When Mo4GaS8 (F-43m) is measured, a = 9.74 Å (diffraction). Within PBEsol, lacunar spinel Mo4GaS8 [F-43m] is found to have a unit-cell parameter a of 9.665 angstrom, a calculated density of 5.223 g/cm^3, an average distance from each atom to its closest neighbor of 2.315 angstrom and a minimum atomic pair distance r_min of 2.280 angstrom.
Within PBEsol, VSiC2 [P3m1] is found to have a unit-cell parameter a of 3.105 angstrom, a length of lattice vector c of 10.33 angstrom, a calculated density of 3.968 g/cm^3, an average distance from each atom to its closest neighbor of 1.896 angstrom and a minimum atomic pair distance r_min of 1.881 angstrom.
Experiment gives Te (P3121) a = 4.46 Å (trigonal). Te (tellurium) [P3_121] was studied in PBE, where its unit-cell parameter a equals 4.569 angstrom and its length of lattice vector c equals 5.894 angstrom.
Within PBEsol, Sc4Y2O9 [R3] is found to have a unit-cell parameter a of 5.960 angstrom and a length of lattice vector c of 17.15 angstrom.
Within r2SCAN, the point defect Sc_{Zr} in C15 ZrMo2 [Fd-3m] (on 1 of 8 sublattice sites) is found to have a unit-cell parameter a of 7.594 angstrom, an avg. dopant–NN distance (16 neighbors) of 3.182 angstrom and a relative change in volume per atom of -0.099 %.
ZnS (zinc(II) sulfide) [I-4m2] (biaxially strained by -1.2% in the (001) plane) was studied in PBE, where its unit-cell parameter a equals 3.804 angstrom and its length of lattice vector c equals 5.534 angstrom.
Within PBEsol, the point defect Ag_{Rh} in Al-Rh-Co compound AlRhCo2 [Pmmm] (25% Ag-doped) is found to have a unit-cell parameter a of 2.641 angstrom, a length of lattice vector c of 5.114 angstrom, an avg. dopant–NN distance (12 neighbors) of 2.614 angstrom and a relative change in volume per atom of 1.753 %.
Within PBE, the point defect Sb_{Ti} in ilmenite-type zinc metatitanate (on 1 of 8 sublattice sites) is found to have a unit-cell parameter a of 5.173 angstrom, a length of lattice vector c of 14.09 angstrom, an avg. dopant–NN distance (6 neighbors) of 2.119 angstrom and a relative change in volume per atom of 2.177 %.
Ge substituting for In (site 2 of 2) in ScInN2 [P-3m1] (1 in 9) was studied in PBE, where its unit-cell parameter a equals 3.252 angstrom, its length of lattice vector c equals 15.87 angstrom, its avg. dopant–NN distance (6 neighbors) equals 2.131 angstrom and its relative change in volume per atom equals -1.373 %.
In experiments on BeSe (F-43m), a = 5.139 Å (sphalerite, 298 K) and the density is 4.315 g/cm³ (sphalerite). Within LDA, zinc-blende BeSe [F-43m] is found to have a unit-cell parameter a of 5.093 angstrom, a calculated density of 4.424 g/cm^3, an average distance from each atom to its closest neighbor of 2.205 angstrom and an average distance between Se and its 4 nearest neighbours of 2.205 angstrom.
Experimentally, InGaZnO4 (amorphous) has a density of 5.9 g/cm³ (film, X-ray reflectivity). InGaZnO4 (indium gallium zinc oxide) [R3m] was studied in PBEsol, where its unit-cell parameter a equals 3.318 angstrom, its length of lattice vector c equals 25.80 angstrom, its calculated density equals 6.359 g/cm^3, its average distance from each atom to its closest neighbor equals 1.985 angstrom and its minimum atomic pair distance r_min equals 1.915 angstrom.
Within PBE+D3(BJ), the point defect Bi_{Hf} in ordered Hf0.5Ti0.5Te2 [P-3m1] (on 1 of 4 sublattice sites) is found to have a unit-cell parameter a of 3.872 angstrom, a length of lattice vector c of 12.87 angstrom, an avg. dopant–NN distance (6 neighbors) of 3.020 angstrom and a relative change in volume per atom of 3.849 %.